crystal; symmetry; case; functional; remark; result; measured
strontium lanthanum manganese oxide SrLaMn4O7; #4; -; r²SCAN; -; net magnetic moment μ 0.08 μB per atom; -
magnesium tin oxide MgSn2O5; #63; -; r²SCAN; -; cell volume per atom 13.0 Å³/atom; -
Hf4CN3; #47; 3 GPa; PBEsol; -; "lattice parameter along the a axis 3.195 Å; unit-cell edge length b 4.506 Å; lattice constant c 12.77 Å; theoretical density 13.87 g/cm³; avg. NN distance rNN 2.246 Å; Hf-site bond length averaged over the 6 nearest neighbours 2.257 Å"; -
Nb5C2N3; #166; +2.4% (0001) biaxial strain, out-of-plane dimension fixed; PBEsol; -; "avg. NN distance rNN 2.221 Å; shortest center-to-vertex distance in the C coordination polyhedron 2.206 Å; first-shell C bond distance (max.) 2.207 Å"; -
GaAlSeS; P3m1; -; PBE+D3(BJ); -; "c13 10.08 GPa; c33 38.84 GPa; c44 9.47 GPa; VRH Poisson's ratio 0.247"; -
InGa2N2Sb; I-4m2; -; PET-OMat-S (machine-learned potential); without LO-TO splitting; highest phonon wavenumber at q = 0 (without LO–TO splitting) 461 1/cm; -
CaCdGeP2; #186; uniaxial strain ε = -1% along [11-20]; PBEsol; -; "E_strained − E_unstrained 0.313 meV per atom; σ_uniaxial (tensile > 0) -0.531 GPa"; -
potassium silver nickel fluoride K2AgNiF6; #225; -; SevenNet-0 (machine-learned potential); -; cell volume per atom 15.2 Å³/atom; -
thallium indium gallium selenide Tl2InGaSe4; #121; -; PBEsol; -; cell volume per atom 26.1 Å³/atom; -
δ-MoN; P63mc; +0.8% biaxial strain in the (0001) plane; r²SCAN; -; "density of states within about 0.4 eV of the Fermi energy 0.356 states/eV per atom; E_strained − E_unstrained 2.263 meV per atom; mean in-plane stress σ∥ (positive = tensile) 4.697 GPa"; -
intermetallic CaAu5; #191; constrained to the BaAu5 lattice; PBEsol; -; "avg. NN distance rNN 2.885 Å; Ca-site bond length averaged over the 18 nearest neighbours 3.530 Å"; -
gamma-Ge3N4; -; -; PBE+D3; -; calculated lowest direct band-gap energy E_dir 1.715 eV; -
hexagonal Gd2O3; -; -; HSE06+D3(BJ); -; calculated Eg 5.49 eV; Gd2O3 (Ia-3): band gap 5.6 eV
scandium aluminum nitride Sc4AlN5; #139; 2.5 GPa; PBE; without LO-TO splitting; highest phonon wavenumber at q = 0 (without LO–TO splitting) 751 1/cm; -
BN; #42; -; HSE06@PBE; -; calculated Eg 4.61 eV; BN (hexagonal (α-BN), P63/mmc): band gap 6.0 eV (approximate)
rutile IrO2; -; uniaxial strain ε = -2.4% along [100]; LDA; -; density of states within about 0.2 eV of the Fermi energy 0.500 states/eV per atom; -
magnesium zinc oxide MgZn5O6; #8; biaxially strained by -0.75% in the (001) plane; PBEsol; -; calculated Eg 1.23 eV; -
InGa4P3As2; #160; -; PBE; -; "lattice parameter along the a axis 4.018 Å; lattice constant c 49.49 Å; theoretical density 4.582 g/cm³; avg. NN distance rNN 2.438 Å; shortest center-to-vertex distance in the P coordination polyhedron 2.386 Å; first-shell P bond distance (max.) 2.569 Å"; -
C11b MoSi2; -; -; PET-MAD-S 1.6 (machine-learned potential); -; cell volume per atom 13.3 Å³/atom; volume 13.42 Å³/atom (diffraction)
barium strontium palladium arsenide BaSrPd4As4; #12; -; PBE; -; formation energy -0.76 eV atom⁻¹; -
rhombohedral BiFeO3; #161; 3 GPa; PBE; -; cell volume per atom 12.5 Å³/atom; BiFeO3 (R3c) at ambient pressure: volume 12.46 Å³/atom (298 K, diffraction)
In2GaNAs2; P3m1; -; PET-OMAD-S (machine-learned potential); -; frequency of the lowest Γ-point optical mode (negative values denote imaginary frequencies) 35.50 1/cm; -
SrPbAsI; #25; -; LDA; doubtful: the gap is so narrow that the bands may be crossed or inverted; calculated Eg 0.09 eV; -
anatase HfO2; -; -; PBE; -; cell volume per atom 14.2 Å³/atom; HfO2 (P21/c): volume 11.53 Å³/atom (diffraction)
GeSiO4; #65; -; PBE; -; cell volume per atom 8.9 Å³/atom; -
CsCdF2I; #47; biaxially strained by +1% in the (001) plane; PBE; -; electron effective mass m* 0.37 m₀; -
hexagonal Ni2In; P63/mmc; -; PBE; doubtful; density of states within about 0.2 eV of the Fermi energy 0.618 states/eV per atom; -
Al2O3; R3m; -; PBEsol; -; cell volume per atom 9.1 Å³/atom; Al2O3 (R-3c): volume 8.49 Å³/atom (298 K, diffraction)
indium gallium aluminum oxide In2GaAlO6; #146; uniaxial strain ∥ [0001]: +2%, transverse dimensions constant; SevenNet-l3i5 (machine-learned potential); -; "E_strained − E_unstrained 3.089 meV per atom; σ_uniaxial (tensile > 0) 4.442 GPa"; -
GaAlNP; #156; uniaxial strain ε = +3% along [0001]; LDA; -; frequency of the lowest Γ-point optical mode (negative values denote imaginary frequencies) 123.1 1/cm; -
Ga4Te3S; #156; -; PBE0@PBE; -; calculated Eg 1.21 eV; -
Fe3CoPt3Ni5; Pmmm; +2.25% shear strain between [001] and [100]; PBEsol; -; net magnetic moment μ 1.25 μB per atom; -